Calculated properties

When KBe2Sb2 (space group I4/mmm) is calculated with r2SCAN, the formation energy from the elements is -0.20 eV per atom.
We ran r²SCAN+rVV10 on Re3SnAs6 (space group I4/mmm) (element: Sn) and found that its principal EFG component Vzz at Sn is -13.03 10²¹ V/m² and its Sn quadrupolar asymmetry parameter ηQ is 0.00.
When Ca4Hg3Zn4F18 (space group P-1) is calculated with DD-r²SCANH with spin-orbit coupling, the DD-r2SCANH minimum direct gap minus fundamental gap is 0.36 eV.
We ran r2SCAN on ZrPdAl (space group P-62m) and found that its cell volume per atom is 17.7 Å3/atom.
When 2H-SnS2 (space group P-3m1) (temperature: 600, carriers: electrons, doping: 20) is calculated with r²SCAN's bands with HSE06's correction to the gap (with spin-orbit coupling), the calculated energy gap including spin-orbit interaction is 2.31 eV. In the lab, SnS2 (P-3m1) shows a band gap of 2.28 eV (single crystal, 300 K, indirect, XPS and IPES).
We ran r²SCAN+rVV10 on AuS2 (space group C2/c) and found that its cell volume per atom is 23.3 Å3/atom.
We ran r2SCAN on GaRhO3 (space group P63/mmc) (temperature: 300) and found that its phonon thermal conductivity κph in the direction where it is highest, from the Boltzmann equation with r2SCAN at 300 K is 81.47 W/(m K), its isotopically pure average lattice thermal conductivity at 300 K (r2SCAN, BTE) is 66.69 W/(m K), its four-phonon scattering fraction for heat-carrying modes at 300 K from the Boltzmann transport equation with r2SCAN is 5 % and its MFP below which phonons contribute 50% of κ_lat at 300 K (r²SCAN, BTE) is 101.0 nm.
When PbP2O6 (space group C2) is calculated with r2SCAN, the total magnetic moment per atom is 0.00 μ_B/atom.
We ran r²SCAN+rVV10 on RhHg2 (space group P4/mmm) and found that its cell volume per atom is 20.9 Å3/atom. In experiments on RhHg2 (P4/mmm), the volume is 20.70 Å³/atom (diffraction).
When ordered Sr0.5Ca0.5O2 (space group I4_1/amd) is calculated with HSE06, the calculated band-gap energy is 4.68 eV.
We ran HSE06 on KAuBr2 (space group I4/mcm) and found that its calculated lowest direct bandgap is 4.05 eV.
When EuSn3I8 (space group R-3m) is calculated with r²SCAN+rVV10, calibrated, the isomer shift δ(¹¹⁹Sn) is 4.06 mm/s.